Calculated properties

Crystal; Space group; Case; observed; Functional; Remark; Result
trigonal Pb1 Se2 Sn2 Te1; #156; -; -; PBEsol; -; formation energy -0.42 eV/atom
trigonal Ag2 Ca1 S2; #164; -; -; PBEsol; -; volume 19.8 Å³/atom
monoclinic Ga2S3; Cc; -1.5% uniaxial strain along [010]; unstrained Ga2S3 (Cc): band gap = 3.2 eV; HSE06; -; "calculated smallest direct gap 2.924 eV; energy relative to the unstrained cell 0.838 meV/atom; uniaxial stress, positive in tension -0.797 GPa"
monoclinic O4 Sc1 Y1; #8; (010) biaxial strain, ε = +1%; -; HSE06; -; calculated smallest direct gap 5.548 eV
monoclinic In2 S1 Se5 Y2; #8; -; -; rVV10; -; volume 28.9 Å³/atom
hexagonal Al1 Ge1 Zr1; #189; -; -; PBEsol; -; lowest optical phonon at the zone centre (negative if imaginary) 78.22 cm⁻¹
rhombohedral Cu2 Se1 Te2; #166; -; -; PET-MAD-S 1.6 (machine-learned potential); -; bulk modulus 64 GPa
rhombohedral F6 Li2 Mo1 Na1; #148; -; -; LC-ωPBE; -; net magnetic moment 0.30 μB/atom
cubic Ag1 F6 K1 Rb1 Rh1; #216; -; -; r2SCAN+D3(BJ); -; static dielectric constant 10.4
rhombohedral Be3 Se1 Te4 Zn2; #160; -2.25% uniaxial deformation along [11-20], cell otherwise fixed; -; PET-MAD-S 1.6 (machine-learned potential); -; "energy relative to the unstrained cell 3.919 meV/atom; uniaxial stress, positive in tension -2.420 GPa"
rhombohedral Nb1 O12 Y6; #148; -; -; MS-PBEl; -; density of states within about 0.4 eV of the Fermi level 0.601 states/eV per atom
Mg2SnGeAs4; I-4; -; -; LDA; doubtful: it includes the strain energy of another functional's geometry; formation energy -0.26 eV/atom
2H-MoTe₂; -; (0001) biaxial strain, ε = +1%; "unstrained MoTe2 (2H hexagonal, P63/mmc): a = 3.519, c = 13.963 Å (powder, 300 K, X-ray pair distribution function refinement); unstrained MoTe2 (P63/mmc): density = 7.7 g/cm³"; r2SCAN+rVV10; -; "lattice constant a 3.582 Å; density 7.429 g/cm³; mean distance to the nearest neighbour 2.731 Å; shortest distance from Mo to its first shell of neighbours 2.731 Å; longest distance from Mo to its first shell of neighbours 2.731 Å"
tetragonal Ba1 Si2 Sn1 Zn1; #119; -; -; vdW-DF3-opt1; doubtful: it includes the strain energy of another functional's geometry; formation energy -0.20 eV/atom
tetragonal C1 In2 La1 Ru2; #123; -; -; HSE06; -; formation energy -0.27 eV/atom
Sc2InSb; R-3m; -; -; PBEsol; -; "density of states within about 0.2 eV of the Fermi level 0.490 states/eV per atom; mean Fermi velocity 5.073 10⁵ m/s; shear modulus (Hill average) 23.68 GPa; Young's modulus (Hill average) 62.98 GPa; elastic constant C11 93.57 GPa; elastic constant C12 34.17 GPa"
orthorhombic Cd4 Se1 Te4 Zn1; #44; -; -; HSE06; -; volume 32.7 Å³/atom
orthorhombic Cd4 Se1 Te3; #25; -; -; PBEsol; without LO-TO splitting; highest zone-center phonon frequency 175 cm-1
double perovskite Sr₂AlTaO₆; #225; uniaxial [001] strain of -1.2%; -; PET-OMat-S (machine-learned potential); -; "energy relative to the unstrained cell 1.306 meV/atom; uniaxial stress, positive in tension -2.906 GPa"
cubic Ga1 In3; #221; -; -; LDA; -; lowest optical phonon at the zone centre (negative if imaginary) 52.21 cm⁻¹
Nb4Ni4SiGe3; I4mm; -; -; MACE-MPA-0 (machine-learned potential); -; "shear modulus (Hill average) 75.36 GPa; Young's modulus (Hill average) 199.3 GPa; highest zone-centre vibration of the computed cell 389.4 cm⁻¹; energy of mixing from NbNiSi and NbNiGe in the P4/nmm structure 1.067 meV/atom; Poisson's ratio (Hill average) 0.322; longitudinal speed of sound in a polycrystal 5.926 km/s"
rhombohedral C2 Mo1 Ta1; #160; -; -; HSE06; -; "density of states within about 0.2 eV of the Fermi level 0.327 states/eV per atom; mean Fermi velocity 5.789 10⁵ m/s"
ScInCdSe3; Cmcm; -; -; MACE-MPA-0 (machine-learned potential); -; formation energy -0.91 eV/atom
tetragonal Ag2 Au1 In1; #123; -; -; PET-OMat-S (machine-learned potential); -; bulk modulus 85 GPa
WNb2Si2; P4/mbm; -; -; PET-MAD-S 1.6 (machine-learned potential); -; bulk modulus 195 GPa
rhombohedral In4 S1 Se3; #160; uniaxial [11-20] strain of +1%; -; HSE06+D3(BJ); -; lowest optical phonon at the zone centre (negative if imaginary) 22.45 cm⁻¹
trigonal Ga6 N5 P1; #157; same cell size and shape as Al₆N₅P; -; HSE06; -; calculated smallest direct gap 3.010 eV
Heusler TiFe₂Sn; -; [001], [110] shear strain component = +3.6%; -; r2SCAN; without LO-TO splitting; highest zone-center phonon frequency 285 cm-1
trigonal Nb1 Ni1 Te1; #156; -; -; r2SCAN+rVV10; -; elastic Debye temperature 253.7 K
tetragonal Al6 Cu1 La2 Si1; #99; -; -; HSE06; -; calculated band gap 0.00 eV
W2MoSi; P42/mmc; -; -; LAK; doubtful: it includes the strain energy of another functional's geometry; formation energy -0.07 eV/atom
tetragonal Cr3 Ga2 Mn1; #99; -; -; MACE-MPA-0 (machine-learned potential); -; formation energy -0.09 eV/atom